Simulation summary

Within PBEsol, monoclinic ScIn₂YN₄ in C2/m is found to have a lowest Γ-point phonon frequency excluding acoustic modes (imaginary reported as negative) of 118.5 cm-1, a direction-averaged optical dielectric constant of 9.009 and a mean long-wavelength refractive index of 3.001.
rhombohedral Mg₂NiAg₃ in R-3m was studied in HSE06, where its ΔE_f equals 0.0 eV atom⁻¹.
rhombohedral CrMo₃Ru₂ in R-3m (-2.4% (11-20) biaxial strain) was studied in MACE-MPA-0 (machine-learned potential), where its E_strained − E_unstrained equals 22.26 meV/atom and its mean in-plane stress σ_∥ (positive = tensile) equals -10.65 GPa.
trigonal Rb₂LiAlF₆ in P-3m1 (-1% (11-20) biaxial strain) was studied in r2SCAN, where its volume per atom equals 14 A^3/atom.
rhombohedral Zn₂TiPbO₆ in R3 was studied in r2SCAN, where its ΔE_f equals -1.9 eV atom⁻¹.
cubic CsK₃AuCl₃ in Pm-3m was studied in LDA, where its volume per atom equals 33 A^3/atom.
tetragonal Sc₂S in P4/nmm (-0.75% (100) biaxial strain) was studied in PET-OMat-S (machine-learned potential) (remark: without LO-TO splitting), where its maximum zone-center phonon frequency (no LO-TO splitting) equals 355 cm-1.
Measurements on CaSc2O4 (Pnma) find a volume of 12.20 Å³/atom (diffraction). Within PET-OMAD-S (machine-learned potential), orthorhombic calcium scandate (CaSc₂O₄) in Cmcm is found to have a volume per atom of 12 A^3/atom.